{"formula": "AlB2-type ScB₂", "experiment": "volume = 10.08 Å³/atom (diffraction)", "xc": "PET-MAD-S 1.6 (machine-learned potential)", "volume per atom [A^3/atom]": 10}
{"formula": "Nb₂MoPt", "sg": "Fm3̄m, no. 225", "xc": "DFT (PBEsol)", "volume per atom [A^3/atom]": 16}
{"formula": "MgMo₂Si₂", "sg": "P4/mbm, no. 127", "xc": "HISS+SOC", "volume per atom [A^3/atom]": 14}
{"formula": "SnGeSe4", "sg": "C2/m", "case": "+1.5% biaxial strain in the (100) plane", "xc": "PET-OMAD-S+D3(BJ) (machine-learned potential)", "remark": "doubtful: it relaxed to a cell whose proportions differ from the given one's by over 8%", "volume per atom [A^3/atom]": 22}
{"formula": "PbNbNO2", "sg": "I4cm", "xc": "r2SCAN meta-GGA", "volume per atom [A^3/atom]": 14}
{"formula": "Ti₆CN₅", "sg": "P3̄1m, no. 162", "xc": "HSE06 hybrid DFT", "volume per atom [A^3/atom]": 9}
{"formula": "B1 TaC", "case": "uniaxial strain ε = +3% along [111]", "experiment": "unstrained TaC (Fm-3m): volume = 11.04 Å³/atom (diffraction)", "xc": "N12", "volume per atom [A^3/atom]": 11}
{"formula": "BSe", "sg": "P3̄m1, no. 164", "xc": "DFT-LDA", "volume per atom [A^3/atom]": 16}